DFT results

Nb5Ge3 (space group I4/mcm, no. 140) was studied in DFT-r2SCAN, where its average volume per atom equals 16.7 A^3/atom. Within DFT-r2SCAN, Y3Ni6Ge2 (space group Im-3m, no. 229) is found to have an average volume per atom of 15.5 A^3/atom. Within DFT-r2SCAN, Ni2AgGa2 (space group P4/mbm, no. 127) is found to have an average volume per atom of 13.3 A^3/atom. Ti3NbFe2 (space group P4/mmm, no. 123) was studied in DFT-r2SCAN, where its average volume per atom equals 14.6 A^3/atom. PbCd2MnO6 (space group P2_1/c, no. 14) was studied in r2SCAN+U, where its average volume per atom equals 11.8 A^3/atom. Within r2SCAN+U+rVV10, V3OF11 (space group P1, no. 1) is found to have an average volume per atom of 12.1 A^3/atom. GdScV2O8 (space group I-4m2) was studied in DFT-r2SCAN, where its average volume per atom equals 12.7 A^3/atom. Within DFT-r2SCAN, Zr9Mo4Ir (space group P6_3/mmc, no. 194) is found to have an average volume per atom of 20.6 A^3/atom. Sc4CoCu2Ga (space group R-3m, no. 166) was studied in DFT-r2SCAN, where its average volume per atom equals 17.1 A^3/atom. Hf3Nb2Sn3 (space group P6_3/mcm, no. 193) was studied in DFT-r2SCAN, where its average volume per atom equals 20.8 A^3/atom. Within DFT-r2SCAN, Y2Pt3InSi4 (space group P-4m2, no. 115) is found to have an average volume per atom of 17.9 A^3/atom. Within DFT-r2SCAN, Na3PtIn3O8 (space group R-3m, no. 166) is found to have an average volume per atom of 12.9 A^3/atom. epsilon-FeO(OH) (space group Pmn21) was studied in r2SCAN+U, where its average volume per atom equals 8.3 A^3/atom. Measurements on FeO(OH) (Pmn21) find a volume of 8.19 Å³/atom (diffraction). Within r2SCAN+rVV10, Na3Tl3PbCl8 (space group R-3m, no. 166) is found to have an average volume per atom of 28.4 A^3/atom. TaPd5As (space group P4/mmm, no. 123) was studied in DFT-r2SCAN, where its average volume per atom equals 16.0 A^3/atom. Within DFT-r2SCAN, Ca5Ti2N6 (space group P-1) is found to have an average volume per atom of 15.0 A^3/atom. Ba3MgRe2N6 (space group P-3m1, no. 164) was studied in DFT-r2SCAN, where its average volume per atom equals 19.2 A^3/atom. Within DFT-r2SCAN, body-centered cubic La is found to have an average volume per atom of 38.3 A^3/atom. In experiments on La (Fm-3m), the volume is 37.03 Å³/atom (diffraction). Y8Ge3BiTe4 (space group R-3m, no. 166) was studied in r2SCAN+rVV10, where its average volume per atom equals 28.1 A^3/atom. Within r2SCAN+U, Cu2CoTeO6 (space group C2/c, no. 15) is found to have an average volume per atom of 11.2 A^3/atom. MgP4 (space group P21/c) was studied in DFT-r2SCAN, where its average volume per atom equals 19.7 A^3/atom. When it is measured, the volume is 19.46 Å³/atom (diffraction). Y10Si3Se7 (space group C2/m, no. 12) was studied in DFT-r2SCAN, where its average volume per atom equals 24.4 A^3/atom. Sc8CAs3S3 (space group R-3m, no. 166) was studied in DFT-r2SCAN, where its average volume per atom equals 19.5 A^3/atom. Within r2SCAN+rVV10, C34H32N2O4 (space group P-1, no. 2) is found to have an average volume per atom of 8.8 A^3/atom.